{"formula": "CsNaCd8As6", "sg": "Pmmm", "xc": "MACE-MPA-0 (machine-learned potential)", "bulk modulus K [GPa]": 24}
{"formula": "InTe", "case": "sheet", "xc": "r2SCAN", "ionization potential (IP) [eV]": 5.65}
{"formula": "Hf3AlC2 MAX phase", "sg": "P63/mmc", "xc": "MACE-MPA-0 (machine-learned potential)", "average volume per atom [Å^3/atom]": 15.3}
{"formula": "SrZrO3", "sg": "P4mm", "case": "external pressure of 5 GPa", "xc": "PBEsol", "density [g cm⁻³]": 5.498, "average nearest-neighbour interatomic distance [Å]": 2.144, "minimum distance from Zr to any other atom [Å]": 1.991, "experiment": "SrZrO3 (Pnma) at ambient pressure: density 5.48 g/cm³"}
{"formula": "TiTaNb2N4", "sg": "P3m1", "case": "biaxially strained by -1.5% in the (0001) plane", "xc": "r2SCAN", "a-axis length [Å]": 2.913, "unit-cell edge length c [Å]": 11.02, "density [g cm⁻³]": 9.651, "average nearest-neighbour interatomic distance [Å]": 2.164, "d_min(N–first shell) [Å]": 2.134, "longest N–neighbour distance in the first coordination sphere [Å]": 2.203}
{"formula": "Ba2SiGeF12", "sg": "C2/m", "xc": "HSE06@PBE", "computed E_g [eV]": 8.53}
{"formula": "Li4HgGeO4", "sg": "C2/m", "xc": "SevenNet-0 (machine-learned potential)", "remark": "without LO-TO splitting", "highest Γ-point phonon frequency [cm^-1]": 683}
{"formula": "thortveitite-type In2Ge2O7", "sg": "C2/m", "xc": "PBE", "average volume per atom [Å^3/atom]": 13.5, "experiment": "volume 12.54 Å³/atom (diffraction)"}